VO2 (I41/amd) / r²SCAN / atomic volume 10.8 Å3/atom [measured: VO2 (P21/c): volume 9.84 Å³/atom (diffraction)]
Al4PAs3 (Cm) / GGA-PBE / atomic volume 22.8 Å3/atom
tetragonal Pr2MnIr5B2 (P4/mbm) / GGA-PBE / atomic volume 15.5 Å3/atom
orthorhombic ordered Ge0.875Sn0.125 (Pmn21) / PET-OMAD-S (machine-learned potential) / atomic volume 24.2 Å3/atom
MgHgCl4 (P-4m2), at 4 GPa / PET-OMat-S+D3(BJ) (machine-learned potential) / atomic volume 22.1 Å3/atom
orthorhombic SnZrNb2O8 (Pmm2) / GGA-PBEsol / atomic volume 10.9 Å3/atom
tetragonal Pb3Sn2O7 (I4/mmm) / SevenNet-l3i5 (machine-learned potential) / atomic volume 15.0 Å3/atom
monoclinic Co2PtNiGe8 (C2/m), -0.8% biaxial strain in the (001) plane / r²SCAN / atomic volume 15.5 Å3/atom
R8 Si / PW91 / atomic volume 18.3 Å3/atom [measured: Si (Fd-3m): volume 20.02 Å³/atom (diffraction)]
tetragonal ordered Ba0.5Ca0.5Hf0.5Zr0.5O3 (I-4), +0.5% biaxial strain in the (100) plane / GGA-PBEsol / atomic volume 13.7 Å3/atom
rhombohedral ordered Cd0.5Zn0.5Te (R-3m) / GGA-PBE / atomic volume 26.3 Å3/atom
AgTaO3 (R-3c) / DFT-LDA / atomic volume 11.7 Å3/atom [measured: AgTaO3 (R3c): volume 12.10 Å³/atom (diffraction)]
spinel Lu2CdSe4, +0.5% biaxial strain in the (110) plane / PET-OMat-S (machine-learned potential) / atomic volume 28.3 Å3/atom
monoclinic RuCo (P2/m) / PET-OMat-S (machine-learned potential) / atomic volume 12.2 Å3/atom
body-centered cubic Ti / GGA-PBE / atomic volume 17.2 Å3/atom [measured: volume 17.68 Å³/atom (298 K, diffraction)]
Ba2TiPbO6 (Amm2), +0.75% biaxial strain in the (001) plane / MACE-MPA-0 (machine-learned potential) / atomic volume 15.4 Å3/atom
monoclinic Cu2CdSnO4 (C2/m), -3.6% biaxial strain in the (100) plane / PBE+D3 / atomic volume 13.8 Å3/atom
vacancy-ordered double perovskite Cs2TeCl6, -1% biaxial strain in the (001) plane / r²SCAN / atomic volume 32.5 Å3/atom [measured: unstrained Cs2TeCl6 (Fm-3m): volume 31.65 Å³/atom (diffraction)]
BiSb3Se2Te4 (R3m) / PBE+D3(BJ) / atomic volume 30.1 Å3/atom
orthorhombic YSc4N5 (Immm), -1% biaxial strain in the (100) plane / PET-MAD-S 1.6 (machine-learned potential) / atomic volume 11.8 Å3/atom
monoclinic ordered In0.75Ga0.25As0.5Sb0.5 (Cm), +2.4% biaxial strain in the (010) plane / DFT-LDA / atomic volume 30.1 Å3/atom
rhombohedral Sn2Si3CGe4 (R3m) / GGA-PBEsol / atomic volume 21.7 Å3/atom
BaSrZrTiO6 (Pmmm), -1.6% uniaxial strain along [010] / rigid-ion Morse (force field) / atomic volume 13.4 Å3/atom
orthorhombic Eu2Ir3Al9 (Cmcm) / PBE+U / atomic volume 17.6 Å3/atom